compound  space group  case  method  remark  result  experiment
LiScAuAl  #216  -  DFT-r2SCAN  -  orientationally averaged effective hole mass (harmonic average) 0.389 m_e  -
Ir3Cu  #123  neutral vacancy on the Cu sublattice, 32-atom cell, Cu-rich growth conditions  DFT (LDA)  doubtful: it includes the strain energy of another functional's geometry  energy of formation 2.45 eV  -
ordered PbS0.8Se0.2  #87  (001) slab, film 11.9 angstroms in thickness  DFT-r2SCAN  -  electron affinity (EA) 2.93 eV  -
Ac4Cu2Ag2O4SeS3  #42  -  MACE-MPA-0 (machine-learned potential)  -  highest Γ-point phonon frequency of the simulation cell 487.8 cm^-1; energy relative to the composition-weighted average of Ac4Cu4O4SeS3 and Ac4Ag4O4SeS3 in their I4mm forms 18.80 meV per atom  -
Y3Ga2Ge2  #12  -  DFT-PBEsol  -  B0 81 GPa  -
GaO  P41212  (001) surface, 6.7 Å film  DFT-r2SCAN  -  E_surf 1.72 J/m^2  -
L12 TbTl3  -  -  DFT (LDA)  not the ground state  DOS near EF (about ±0.4 eV) 2.429 states/eV per atom; spin polarization near EF -80.49 %; largest single-site spin moment (m_max) 5.755 μ_B  -
In4Al2AsSb5  #5  -  DFT-r2SCAN  -  volume per atom 31.9 Å³ per atom  -
La4Y4Sc  #139  (101) slab, film 9.1 angstroms in thickness  PBEsol+SOC  -  E_surf 1.11 J/m^2  -
Y3TaPd12  #123  neutral vacancy on the Pd sublattice (site 2 of 5), 32-atom supercell, elemental reference states  SOGGA  doubtful: it includes the strain energy of another functional's geometry  energy of formation 2.63 eV  -
MgSc2CSn  #10  substitutional Ca on the Mg site, 1 out of 6  DFT-PBEsol  -  ΔE_sub 0.12 eV  -
In4AlN3P2  #160  (11-20) slab, film 7.3 angstroms in thickness  r2SCAN+rVV10  -  computed direct band gap 0.895 eV  -
Mg4Pt2GaGe  #187  (11-20) slab, film 6.5 angstroms in thickness  SevenNet-0 (machine-learned potential)  -  E_surf 0.80 J/m^2  -
fluorite-type CoSi2  Fm-3m  Re substituting for Si, 1 in 16  DFT-PBEsol  -  DOS near EF (about ±0.4 eV) 0.318 states/eV per atom  -
γ-TeO2  -  (100) slab, film 4.3 angstroms in thickness  HISS  -  computed direct band gap 5.492 eV  bulk TeO2 (alpha-TeO2 (paratellurite), P41212): smallest direct gap 3.79 eV (powder, diffuse reflectance spectroscopy)
hexagonal YSi2  -  substitutional In on the Y site, 1 out of 8  DFT (LDA)  -  DOS near EF (about ±0.4 eV) 0.506 states/eV per atom  -
Sn3Cl8  #14  -  rVV10  -  formation energy -1.16 eV atom⁻¹  -
LaIrIn2  #63  (001) slab, film 8.1 angstroms in thickness  DFT-HSE06  -  computed band gap Eg 0.00 eV  -
Ti6PtGe2  #189  neutral Ti on the Ge site, 27-site supercell  BEEF-vdW  -  DOS near EF (about ±0.4 eV) 1.079 states/eV per atom  -
Ba2Pt3CuGe4  #21  substitutional Ni on the Pt site (4-fold site), 1 out of 9  DFT-HSE06  -  ΔE_sub 1.13 eV  -
MgZr2Rh  #99  neutral vacancy on the Mg sublattice, 32-site supercell  DFT-r2SCAN  -  mean outward relaxation of the nearest neighbours around the defect -0.005 angstrom; greatest distance moved by any host atom 0.147 angstrom  -
Ca2Ag6Zn  #164  (0001) slab, film 12.1 angstroms in thickness  r2SCAN+D3(BJ)-ATM  doubtful  DOS near EF (about ±0.2 eV) 0.291 states/eV per atom  -
SrHOI  Pnma  -  mBEEF  -  computed direct band gap 4.977 eV  -
ordered LaZn2Sn0.5Ge1.5  #115  neutral vacancy on the La sublattice, 30-site supercell  HSE12s  -  DOS near EF (about ±0.4 eV) 0.195 states/eV per atom  -